Task: estimate the TASK result for a (001) film of CeTeCl (about 8 Å thick, with S for the outermost Te).
Answer: work function 4.73 eV

Q: What does SOGGA give for substitutional Ti on the vanadium site (Ti_V) in Rb2CuVS4 (Fddd) (sublattice concentration 1/4) (remark: doubtful)?
A: The net spin moment of the cell is 0.496 μB and the largest spin moment on one atom is 0.069 μB.

Task: estimate the DFT (PBEsol) result for a neutral Pd monovacancy (V_Pd) (site 5 of 5) in ScPd14Ag (P4/mmm) (simulation box of 32 atoms).
Answer: density of states within about 0.4 eV of the Fermi level 1.212 states/eV per atom

Task: estimate the mBEEF result for the (001) surface of U2RhC2 (I4/mmm) (12.3 Å film) (remark: doubtful: it includes the strain energy of another functional's geometry).
Answer: surface energy 1.84 J/m²

Task: estimate the r2SCANh result for substitutional Ga on the In site (Ga_In) in Ag2InBSe4 (I-4) (sublattice concentration 1/4).
Answer: calculated widest gap near the Fermi level 1.616 eV and calculated gap between filled and empty levels 1.616 eV

Q: What does rVV10 give for a freestanding sheet of CrGe2F6 (P-1) (1-layer slab)?
A: The ionization potential is 3.65 eV.

Task: estimate the BLYP result for a V3Ag2(110) slab (I4/mmm) (6.4 Å slab).
Answer: calculated band gap 0.00 eV

Q: What does MACE-MPA-0 (machine-learned potential) give for HgPbGe4Se4Te2 (Cm)?
A: The volume is 26.3 Å³ per atom.

Task: estimate the PET-OMat-S (machine-learned potential) result for substitutional Pb on the Al site (Pb_Al) (next to 6 Al, 3 Hf and 3 Nb) in Hf3NbAl2C2 (P3m1) (sublattice concentration 1/8).
Answer: substitution energy 0.58 eV

Q: What does PBEsol+D3(BJ) give for a freestanding sheet of ordered GaTe0.5Se0.5 (C2/m) (1-layer slab)?
A: The mean electron mass is 0.18 electron masses.

Q: What does vdW-DF2 give for Cs3Au2Br (P4/mmm)?
A: The hole mass (harmonic mean over directions) is 0.450 m_e.

Task: estimate the hybrid DFT (HSE06) result for a HfZrVN3(010) slab (Imm2) (8.9 Å slab).
Answer: work function 1.98 eV

Task: estimate the hybrid DFT (HSE06) result for a neutral N monovacancy (V_N) (site 8 of 8) in YSc6InN8 (R3m) (48-atom host supercell, chemical potentials taken from the elemental phases) (remark: doubtful: it includes the strain energy of another functional's geometry).
Answer: defect formation energy 3.70 eV

Q: What does DFT (PBEsol) give for an ErAgSi(10-10) slab (P-62m) (6.0 Å slab)?
A: The work function is 3.04 eV.

Task: estimate the hybrid DFT (HSE06) result for a neutral S monovacancy (V_S) (site 6 of 7) in Mg4Zn4S7Se (Pm) (simulation box of 32 atoms).
Answer: mean outward shift of the defect site's first shell of neighbours -0.227 Å and largest shift of a host atom 0.513 Å

Q: What does MACE-MPA-0 (machine-learned potential) give for a neutral Te monovacancy (V_Te) (site 5 of 5) in La4BiTe7 (P-4m2) (24-atom host supercell, chemical potentials taken from the elemental phases)?
A: The defect formation energy is 3.08 eV.

Task: estimate the r2SCAN+SOC result for a neutral H interstitial (H_i) in La3CuN3 (P4/mmm) (simulation box of 28 atoms).
Answer: density of states within about 0.4 eV of the Fermi level 0.189 states/eV per atom

Task: estimate the DFT (r2SCAN) result for substitutional Pd on the Ca site (Pd_Ca) in brownmillerite-type Ca2Al2O5 (25% Pd doping).
Answer: calculated gap between filled and empty levels 1.040 eV

Task: estimate the DFT (PBEsol) result for Sc5CoGa4 (P4/mmm).
Answer: elastic constant C13 83.08 GPa, elastic constant C33 99.33 GPa, elastic constant C44 71.02 GPa, largest spin moment on one atom 0.838 μB, Poisson's ratio (Hill average) 0.301 and longitudinal speed of sound in a polycrystal 5.230 km/s

Q: What does DFT (PBEsol) give for a MnPd4(001) slab (I4/m) (7.8 Å slab) (remark: not the ground state)?
A: The surface energy is 1.88 J/m².

Q: What does rVV10 give for Ti2HgCl4 (P-1)?
A: The lattice constant a is 3.263 Å, the lattice constant b is 5.899 Å and the lattice constant c is 9.205 Å.

Task: estimate the hybrid DFT (HSE06) result for the (100) surface of SrAu2ZnGa (I-4m2) (10.7 Å film) (remark: doubtful: it includes the strain energy of another functional's geometry).
Answer: surface energy 0.86 J/m²

Task: estimate the mBEEF result for TaNiP (Pnma) (remark: doubtful: it includes the strain energy of another functional's geometry).
Answer: energy of formation -0.72 eV per atom

Q: What does HISS give for a Sc2Cu2Sn(110) slab (Cmmm) (15.8 Å slab)?
A: The work function is 3.28 eV.

Q: What does hybrid DFT (HSE06) give for Al5In2GaSb4As4 (P1)?
A: The density is 4.526 g/cm³, the mean distance to the nearest neighbour is 2.540 Å, the lattice constant a is 8.533 Å, the lattice constant b is 8.534 Å, the lattice constant c is 8.633 Å and the mean distance from Ga to its 4 nearest neighbours is 2.603 Å.

Task: estimate the BEEF-vdW result for a Pd8SnAs2(100) slab (P-1) (8.9 Å slab) (remark: doubtful: it includes the strain energy of another functional's geometry).
Answer: surface energy 1.04 J/m²

Q: What does DFT (PBEsol) give for In substituting for Mg in MgLaCuGa (F-43m) (1 in 8)?
A: The substitution energy is -0.18 eV.

Q: What does DFT (r2SCAN) give for a CrAu8Ag2(001) slab (P-1) (15.1 Å slab) (remark: not the ground state)?
A: The density of states within about 0.2 eV of the Fermi level is 0.304 states/eV per atom, the spin polarisation near the Fermi level is 14.02 % and the largest spin moment on one atom is 3.913 μB.

Task: estimate the DFT (r2SCAN) result for B substituting for Zn in ZnGaAlS4 (I-4) (1 in 5) (remark: doubtful: two programs disagree under PBEsol).
Answer: lattice constant c 10.52 Å

Q: What does DFT (r2SCAN) give for CaCuSb (P63/mmc)?
A: The lattice constant a is 4.438 Å and the lattice constant c is 8.254 Å.
Experiment gives it a = 4.452, c = 8.133 Å (powder XRD).

Q: What does PET-OMat-S (machine-learned potential) give for Y3Ru2Ni (P4/mmm)?
A: The volume is 19.6 Å³ per atom.

Q: What does DFT (PBEsol) give for Cu2GeSe3 (Cmc21)?
A: The lowest optical phonon at the zone centre (negative if imaginary) is 42.66 cm⁻¹.